Simulation summary

[HSE06] AuCu [P-3m1, no. 164]: atomic volume = 15.2 Å^3/atom [measured: AuCu (P4/mmm): volume 14.39 Å³/atom (diffraction)]
[HSE06] ordered AlAs0.5Sb0.5 [P-4m2, no. 115], biaxial ε∥ = -2.4%, (001) plane: atomic volume = 25.3 Å^3/atom
[r2SCAN] ordered Sn0.25Si0.75O2 [P3, no. 143]: atomic volume = 17.4 Å^3/atom
[PET-OMAD-S (machine-learned potential)] ordered Hg0.25Zn0.25Cd0.5Te [Pmm2, no. 25]: atomic volume = 32.7 Å^3/atom
[rev-vdW-DF2] KSi (potassium silicide) [P3m1, no. 156]: atomic volume = 33.5 Å^3/atom [measured: KSi (P-43n): volume 31.40 Å³/atom (293 K, diffraction)]
[PBEsol] B3N4Sc [Pm, no. 6]: atomic volume = 8.1 Å^3/atom
[r2SCAN] Au2BrCs3 [P4/mmm, no. 123]: atomic volume = 39.6 Å^3/atom
[r2SCAN] PbO2 (lead dioxide) [C2/m, no. 12]: atomic volume = 14.7 Å^3/atom [measured: PbO2 (P42/mnm): volume 13.88 Å³/atom (diffraction)]
[PBEsol] Au3Cu [Pm-3m], +1% biaxial strain in the (110) plane: atomic volume = 15.8 Å^3/atom [measured: unstrained Au3Cu (Pm-3m): volume 15.58 Å³/atom (diffraction)]
[r2SCAN+rVV10] AuSe (gold monoselenide) [C2/m, no. 12]: atomic volume = 23.4 Å^3/atom [measured: volume 23.02 Å³/atom (diffraction)]
[PBEsol] Al2As2GaSb [I-4m2, no. 119]: atomic volume = 24.8 Å^3/atom
[HSE06] ZrRuIr6 [P4/mmm]: atomic volume = 14.6 Å^3/atom